Simulation summary

rhombohedral Ti4CO (space group R-3m, No. 166)
functional: r²SCAN
density ρ: 4.75 g/cm³
energy relative to the most stable decomposition products: 136 meV/atom
atomization energy per atom: 6.12 eV/atom
N(E_F): 0.57 per eV per atom

orthorhombic Ho3Cu4Ge4 (space group Immm, No. 71)
functional: r²SCAN
volume per atom: 17 Å3/atom
expt.: volume = 17.33 Å³/atom (diffraction)

monoclinic KLaP2S6 (space group P21/c, No. 14)
functional: r²SCAN+rVV10
compression modulus: 29 GPa

orthorhombic Zn2BeO3 (space group Cmc21, No. 36)
functional: r²SCAN+rVV10
average electron effective mass: 0.33 m₀

triclinic Y11RhF36 (space group P1, No. 1)
functional: HSE
calculated band gap E_g: 4.0 eV

monoclinic Na2PtH2F8 (22-1) surface (space group C2/m, No. 12)
functional: r²SCAN
surface energy: 0.3 J m⁻²

GeAs2Se4 (space group R-3m), Sb on Se's site
functional: the study of a defect (r²SCAN+rVV10, against HSE06's band edges)
ΔH_f of the defect at E_F = E_VBM + E_g/2 in its most favorable growth limit: 0.23 eV

tetragonal LaSnBi (110) surface (space group P4/nmm, No. 129)
functional: r²SCAN+rVV10
remark: perhaps lowered by a distortion
surface energy: 0.6 J m⁻²

cubic CoSbS (cobalt antimony sulfide) (space group P213, No. 198), interstitial Cu atom (Cu_i)
functional: r²SCAN, against HSE06's band edges
depth of the defect's deepest level from the nearer band edge: 0.30 eV

HgCd3S4 (space group P-43m), Ag on Cd's site
functional: the study of a defect (r²SCAN+rVV10, along one configuration coordinate)
full width at half maximum of the defect emission at room temperature: 0.27 eV
Huang-Rhys factor of the defect: 7.6

tetragonal Ga2SeS2 (space group I41md, No. 109)
functional: r²SCAN+rVV10
G: 23 GPa
Young's modulus E: 56 GPa

orthorhombic Hf2ZrIrN (space group Cmcm, No. 63)
functional: r²SCAN
formation enthalpy: -1.3 eV/atom

V2BN (space group Cmcm)
functional: r²SCAN
G: 219 GPa
Young's modulus E: 517 GPa

rhombohedral TaSe (space group R-3m, No. 166)
functional: r²SCAN+rVV10
net magnetic moment μ: 0.0 μ_B/atom

tetragonal Nd5AgSe8 (space group I-4, No. 82)
functional: r²SCAN+rVV10
density ρ: 6.91 g/cm³
energy relative to the most stable decomposition products: 20 meV/atom

tetragonal Ag16HgZn7Si8Se32 (space group I-4, No. 82)
functional: r²SCANh
formation enthalpy: -0.5 eV/atom

cubic TbRuGa3 (space group Pm-3m, No. 221)
functional: r²SCAN
G: 67 GPa
Young's modulus E: 169 GPa

cubic ScNbRu2 (331) surface (space group Fm-3m, No. 225)
functional: r²SCAN+rVV10
surface energy: 2.9 J m⁻²

cubic Ti2WGa (111) surface (space group Fm-3m, No. 225)
functional: r²SCAN
workfunction: 4.0 eV

PtCu3 (space group Pm-3m)
functional: r²SCAN
density ρ: 12.83 g/cm³
energy relative to the most stable decomposition products: -21 meV/atom
atomization energy per atom: 4.49 eV/atom
N(E_F): 0.39 per eV per atom

rhombohedral Nb2W3Mo2 (space group R-3m, No. 166)
functional: r²SCAN
H adsorption energy (r2SCAN): -0.93 eV
N adsorption energy (r2SCAN): -2.40 eV
r²SCAN adsorption energy difference ΔE_H* − ΔE_N*: 1.46 eV

cubic VMnCoGa (space group F-43m, No. 216)
functional: r²SCAN
compression modulus: 89 GPa

pyrochlore Cd2Ir2O7
functional: r²SCAN+rVV10
volume per atom: 12 Å3/atom

orthorhombic Sr2Au3In2 (space group Cmcm, No. 63)
functional: r²SCAN
net magnetic moment μ: 0.0 μ_B/atom